AgSe2O5 in C2/c, no. 15 | HSE06+D3(BJ) | theoretical band gap: 0.0 eV
PtCo2Pd in P3m1, no. 156 | HSE06 | theoretical band gap: 0.0 eV
Ga5AlSb3As3 in P3m1 | HSE06 | theoretical band gap: 0.3 eV
TiFe3 in Pm-3m, no. 221 | MS-B86bl (remark: doubtful) | theoretical band gap: 0.0 eV
Zr6CrAs2 in P-62m, no. 189 | HSE06 | theoretical band gap: 0.0 eV
ilmenite NiTiO3 in R-3 | r2SCANh | theoretical band gap: 3.5 eV
CdCoAl4O8 in F-43m, no. 216 | r2SCAN+rVV10 | theoretical band gap: 2.2 eV
Ca2Si3O8 in C2/m, no. 12, +1% isotropic strain within the (001) plane | PBEsol+D3(BJ) | theoretical band gap: 4.3 eV
C6H10O6 in C2, no. 5, under an applied pressure of 2 GPa | rVV10 | theoretical band gap: 3.9 eV
C16H12N8Te2 in P-1, no. 2 | optB86b-vdW | theoretical band gap: 1.8 eV
ordered Ba0.75Sr0.25NiO2 in Imm2, no. 44, uniaxial strain ε = -1% along [001] | HSE06 | theoretical band gap: 3.0 eV
Si3H10Cl2N2O4 in P-1, no. 2 | rVV10 | theoretical band gap: 4.5 eV
GeS2 in Pa-3, no. 205 | LDA | theoretical band gap: 0.0 eV [measured: GeS2 (phase not stated): band gap = 3.4 eV]
InB2NSb2 in P3m1, no. 156, at the lattice parameters of GaB2NSb2 | HSE06 | theoretical band gap: 0.0 eV
K2GeF6 in P-3m1, no. 164, biaxially strained by +2.4% in the (0001) plane, cell otherwise fixed | mBJ | theoretical band gap: 9.3 eV
GdLaO3 in P63/mmc, no. 194 | PBEsol | theoretical band gap: 2.3 eV
PtS2 in R-3m, at 4 GPa | TASK | theoretical band gap: 1.4 eV [measured: PtS2 (P-3m1) at ambient pressure: band gap = 0.95 eV]
CaGa2SSe3 in P1, no. 1 | HSE06 | theoretical band gap: 3.5 eV
Tl2Cu2ZrSe4 in C2/m, no. 12 | vdW-DF2 | theoretical band gap: 0.2 eV
As4S3Te3 in Cm | B3LYP | theoretical band gap: 1.2 eV
ZnCoSe2 in P-4m2, no. 115 | HSE06 | theoretical band gap: 2.5 eV
KCuMnCl6 in P312, no. 149 | PBEsol (remark: doubtful: so small a gap may close between the k-points) | theoretical band gap: 0.1 eV
BeZn3TeS3 in R3m, no. 160, Cm chemical order, 50% hetero-pairs | r2SCAN0 | theoretical band gap: 3.4 eV
LiAsO2 in P21/m, no. 11 | HSE06+D3 | theoretical band gap: 3.9 eV
Bi2AlS4Cl in C2/m, no. 12 | LAK | theoretical band gap: 2.5 eV
GaScO3 in Cmcm, no. 63 | HSE06 | theoretical band gap: 5.0 eV
Pb2CdSnTe4 in R3m, at 0.5 GPa | LDA | theoretical band gap: 0.1 eV
epsilon-Bi2O3 in Pccn, -3.6% biaxial strain in the (001) plane | PBEsol | theoretical band gap: 1.8 eV [measured: Bi2O3 (phase not stated): band gap = 2.8 eV (n-type electrode)]
TiSHCl in R3m, +1.6% biaxial strain in the (0001) plane | B1WC | theoretical band gap: 2.2 eV
ZnO2 in Pa-3, +1% uniaxial strain along [110] | DD-PBE0 | theoretical band gap: 5.0 eV [measured: ZnO2 (Pa-3): band gap = 4.6 eV (nanostructure, optical absorption)]
Ru2Co3PtAl6 in P4/mmm | HISS | theoretical band gap: 0.0 eV
In2Al4PSb5 in Cm, no. 8, biaxially strained by -3.6% in the (001) plane, cell otherwise fixed | PBEsol | theoretical band gap: 0.5 eV